We ran r2SCAN meta-GGA on Y<sub>2</sub>MnFe<sub>3</sub>Al<sub>4</sub>C<sub>2</sub> (Fmmm) and found that its lowest zone-center optical phonon frequency (negative if imaginary) is 38.64 cm-1.
We ran BEEF-vdW on InCu (P6<sub>3</sub>/mmc) and found that its average DOS within approximately ±0.2 eV of the Fermi level is 0.450 states/eV per atom and its mean Fermi velocity ⟨v<sub>F</sub>⟩ is 10.48 10⁵ m/s.
When LuPd<sub>4</sub>In (F-43m) is calculated with LAK, the average DOS within approximately ±0.2 eV of the Fermi level is 0.508 states/eV per atom.
We ran TPSS on ordered Cd<sub>0.2</sub>Zn<sub>0.8</sub>O (R3m) (remark: doubtful: the gap is so narrow that the bands may be inverted) and found that its harmonic average of the effective mass of holes over crystal directions is 0.249 mₑ.
When CuSiO<sub>3</sub> (Pmma) (+3% uniaxial strain along [010]) is calculated with r2SCAN+D3(BJ) (remark: not the ground state), the cell volume per atom is 11.4 Å3/atom. As measured, unstrained CuSiO3 (R-3) has a volume of 15.50 Å³/atom (diffraction).
When PdPt<sub>2</sub>Bi<sub>2</sub> (R-3m) (-1% biaxial strain in the (0001) plane) is calculated with SevenNet-0 (machine-learned potential) (remark: without LO-TO splitting), the ω<sub>max</sub>(Γ) is 132 cm-1.
When CaFeO4 (I41/a) is calculated with r2SCAN meta-GGA, the lowest zone-center optical phonon frequency (negative if imaginary) is 120.1 cm-1.
We ran HISS on In<sub>3</sub>GaAsSb<sub>3</sub> (R3m) (remark: doubtful: the gap is so narrow that the bands may be inverted) and found that its m<sub>e</sub>* is 0.03 mₑ.
We ran SevenNet-0 (machine-learned potential) on LaAg<sub>3</sub>Zn<sub>2</sub> (P6/mmm) and found that its cell volume per atom is 20.5 Å3/atom.
When PbRuTeO<sub>6</sub> (P312) (at 2.5 GPa) is calculated with DFT-LDA, the net magnetization is 0.22 Bohr magnetons per atom.
We ran r2SCAN+rVV10 on SnZr2Se3Te3 (Cm) (remark: without LO-TO splitting) and found that its ω<sub>max</sub>(Γ) is 234 cm-1.
We ran WC on rock-salt AlN (-3.6% biaxial strain in the (001) plane) and found that its strain energy per atom is 39.39 meV per atom and its half-trace of the in-plane stress tensor (compression negative) is -22.84 GPa.
We ran HSE12 on AlBN<sub>2</sub> (Cm) (-0.5% biaxial strain in the (010) plane) and found that its computed smallest direct gap is 4.441 eV.
We ran DFT (PBEsol) on LaIr<sub>2</sub>B<sub>2</sub> (Fddd) and found that its computed E<sub>g</sub> is 0.00 eV.
When ordered Ga<sub>0.25</sub>Al<sub>0.75</sub>N (C2/m) (-2% biaxial strain in the (001) plane) is calculated with r2SCAN meta-GGA, the strain energy per atom is 13.31 meV per atom and the half-trace of the in-plane stress tensor (compression negative) is -12.78 GPa.
We ran HSE06+D3 on MgSiS<sub>3</sub> (R-3) and found that its cell volume per atom is 17.3 Å3/atom.